DFT results

compound; symmetry; system; functional; remark; result; expt.
TaNbCo4; F-43m; spins ferromagnetic; AM05; -; "DOS near E_F (about ±0.2 eV) 1.460 states/eV per atom; electron spin polarization in an energy window around E_F -9.83 %"; -
SnGe2SiO8; Pmmm; -; MACE-MPA-0+D3(BJ) (machine-learned potential); -; "VRH shear modulus G 126.0 GPa; E_VRH 317.2 GPa"; -
GaTi6As; P-6m2; -; SevenNet-l3i5 (machine-learned potential); -; lowest zone-center optical phonon frequency (negative if imaginary) 102.3 cm-1; -
BaHfPt2; Amm2; -; vdW-DF-C09; doubtful: it relaxed to a cell whose proportions differ from the given one's by over 8%; calculated VBM–CBM gap 0.00 eV; -
CuCdO2; P3m1; -; rSCAN; -; "DOS near E_F (about ±0.2 eV) 0.455 states/eV per atom; electron spin polarization in an energy window around E_F -77.67 %; maximum site-projected spin moment 0.626 Bohr magnetons"; -
hafnia (HfO2); Pnma; -; GLLB-SC; doubtful; hole conductivity effective mass (directional harmonic mean) 4.209 m0; -
MnPbSe2; I4_1/amd; -; PBE; -; magnetic moment 0.00 Bohr magnetons per atom; -
SrCd; Pm-3m; -; PBEsol; without LO-TO splitting; highest phonon wavenumber at q = 0 (without LO–TO splitting) 106 cm-1; -
MoWS4; P-6m2; under biaxial strain of +0.75% in the (0001) plane; HSEsol; -; calculated VBM–CBM gap 1.32 eV; unstrained MoWS4 (alloy, P63/mmc): band gap 1.4 eV (photoluminescence at ambient conditions)
GeSi7; I-42m; -; r2SCAN; -; calculated VBM–CBM gap 0.69 eV; -
V2NbHfO8; P2/m; under biaxial strain of +4.5% in the (001) plane; LDA; -; "first-shell Hf bond distance (max.) 2.086 Å; out-of-plane strain normal to (001) -5.883 %"; -
Co3Pd; C2/m; on the lattice of Co3Cu; BLYP; -; magnetic moment 1.35 Bohr magnetons per atom; -
TiW2ZrSi4; Pm; -; PBE; -; "a-axis length 4.925 Å; b 3.982 Å; lattice constant c 6.209 Å; theoretical density 8.444 g/cm3; avg. NN distance r_NN 2.531 Å; lattice parameter β (conventional cell) 91.07 deg"; -
zinc-blende hafnium carbide; -; at p = 8 GPa; MS2; -; atomic volume 15.1 Å3/atom; -
ReSnS2Se2; P3m1; under biaxial strain of -2% in the (0001) plane; r2SCAN+D3(BJ); -; out-of-plane strain normal to (0001) 0.989 %; -
NbKH3; Pm-3m; under biaxial strain of +1% in the (111) plane; PET-OMAD-S (machine-learned potential); without LO-TO splitting; highest phonon wavenumber at q = 0 (without LO–TO splitting) 1373 cm-1; -
monoclinic indium monoselenide; -; -; PBE+D3(BJ); without LO-TO splitting; highest phonon wavenumber at q = 0 (without LO–TO splitting) 211 cm-1; InSe (gamma (layered), R3m): highest zone-centre phonon 227 cm⁻¹ (Raman)
Na3BN2; P21/c; -1.6% biaxial strain in the (100) plane; PET-OMat-S (machine-learned potential); -; "strain energy E_s 1.920 meV/atom; mean in-plane stress σ_∥ (positive = tensile) -1.377 GPa"; -
TeN2; P6_3/mmc; in the WN2 lattice; PBE; -; DOS near E_F (about ±0.2 eV) 0.314 states/eV per atom; -
Ge3Si3N8; P-6; at 10 GPa; PBE; -; atomic volume 11.2 Å3/atom; -
Zn2HgSeTe2; P3m1; -; PBEsol; without LO-TO splitting; highest phonon wavenumber at q = 0 (without LO–TO splitting) 192 cm-1; -
rock-salt gallium nitride; Fm-3m; -; WC; -; compression modulus 240 GPa; bulk modulus 208 GPa (NaCl type, high-pressure phase, equation-of-state fit, high-pressure X-ray diffraction)
CeOSe; F-43m; -; PBE+D3(BJ); -; atomic volume 20.5 Å3/atom; -
alpha-tin; -; -; PBE; -; atomic volume 36.8 Å3/atom; volume 34.19 Å³/atom (diffraction)
VTiGe2Si2; C2; in the TiTaGe2Si2 lattice; r2SCAN; -; calculated VBM–CBM gap 0.00 eV; -
aluminium vanadate (AlVO4); Cmmm; -; PBEsol; doubtful: the gap is so narrow that the bands may be inverted; CBM effective mass 0.81 m0; -
V2SeTe3; P3m1; on the lattice of Mo2SeTe3; LDA; -; magnetic moment 0.28 Bohr magnetons per atom; -
lithium thioindate (LiInS2); P3m1; -; LDA; -; CBM effective mass 0.16 m0; -
pyrochlore Mn2Y2O7; -; uniaxially strained by -2.25% along [001], zero transverse strain; PBEsol; -; magnetic moment 0.55 Bohr magnetons per atom; unstrained Mn2Y2O7 (Fd-3m): saturation moment per atom 0.4818 μB (powder, 5 K, magnetization versus field)
CoFe; Cmmm; at 6 GPa; PBE; -; magnetic moment 2.13 Bohr magnetons per atom; CoFe (phase not stated) at ambient pressure: saturation moment per atom 2.4 μB (293 K)
CrMoO6; P4mm; -; PBE; doubtful: it relaxed to a cell whose proportions differ from the given one's by over 8%; calculated E_g (direct) 0.049 eV; -
VTbGe; Pnma; -; PBE; -; enthalpy of formation -0.48 eV/atom; -